Benchmark for beta-ZrNCl

### Lattice constant c
| source | value | notes |
|---|---|---|
| r2SCAN+D3(BJ) | 27.56 Å | calculated |
| PBE+D3(BJ) | 27.53 Å | calculated |
| measured | 27.672 Å | diffraction |
| measured | 27.672 Å | single crystal, single-crystal X-ray diffraction |

### Volume
| source | value | notes |
|---|---|---|
| PET-OMat-S+D3(BJ) (machine-learned potential) | 17.15 Å³/atom | calculated |
| optB88-vdW | 17.36 Å³/atom | calculated |
| r2SCAN | 18.01 Å³/atom | calculated |
| vdW-DF-cx | 17.34 Å³/atom | calculated |
| PET-MAD-S 1.6+D3(BJ) (machine-learned potential) | 17.37 Å³/atom | calculated |
| PBE+D3(BJ) | 17.18 Å³/atom | calculated |
| optB86b-vdW | 17.34 Å³/atom | calculated |
| PBE | 19.56 Å³/atom | calculated |
| HSE06 | 19 Å³/atom | calculated |
| LDA | 16.48 Å³/atom | calculated |
| HSE06+D3 | 16.64 Å³/atom | calculated |
| r2SCAN+rVV10 | 17.3 Å³/atom | calculated |
| rev-vdW-DF2 | 17.33 Å³/atom | calculated |
| r2SCAN+D4 | 17.51 Å³/atom | calculated |
| measured | 17.29 Å³/atom | diffraction |

### Lattice constant a
| source | value | notes |
|---|---|---|
| r2SCAN+D3(BJ) | 3.604 Å | calculated |
| PBE+D3(BJ) | 3.602 Å | calculated |
| measured | 3.605 Å | single crystal, single-crystal X-ray diffraction |
| measured | 3.604 Å | diffraction |

### Highest zone-center phonon (calculated without LO-TO splitting)
| source | value | notes |
|---|---|---|
| PBE+D3(BJ) | 607.8 cm⁻¹ | calculated |
| r2SCAN+rVV10 | 625 cm⁻¹ | calculated |
| measured | 605 cm⁻¹ | Raman scattering |
| measured | 601 cm⁻¹ | Raman scattering |

### Band gap
| source | value | notes |
|---|---|---|
| DD-RSH-CAM with spin-orbit coupling | 3.37 eV | calculated |
| LDA | 1.70 eV | calculated |
| revPBE | 1.78 eV | calculated |
| PBE+D2 | 1.76 eV | calculated |
| PBEsol | 1.72 eV | calculated |
| HSE06 | 2.74 eV | calculated |
| rev-vdW-DF2 | 1.75 eV | calculated |
| r2SCAN | 2.06 eV | calculated |
| r2SCAN+D3 | 2.06 eV | calculated |
| HSE06 with spin-orbit coupling | 2.73 eV | calculated |
| r2SCAN+D4 | 2.07 eV | calculated |
| GW (G₀W₀@r2SCAN) | 2.95 eV | calculated |
| PBE | 1.86 eV | calculated |
| vdW-DF-cx | 1.73 eV | calculated |
| measured | 2.5 eV | - |
| measured | 3.0 eV | - |

### Electronic dielectric constant
| source | value | notes |
|---|---|---|
| r2SCAN+rVV10 shifted to the HSE06 gap | 5.33 | calculated |
| r2SCAN | 5.17 | calculated |
| LDA | 5.741 | calculated |
| an independent-particle absorption spectrum (r2SCAN+D4, shifted to HSE06's gap), by independent particles | 5.25 | calculated |
| PBE+D3(BJ) | 5.605 | calculated |
| r2SCAN+rVV10 with independent particles and HSE06's gap | 5.33 | calculated |
| r2SCAN+D4 with independent particles and r2SCAN+D4's gap | 5.68 | calculated |
| measured | 5 | in the basal plane, optical reflectivity |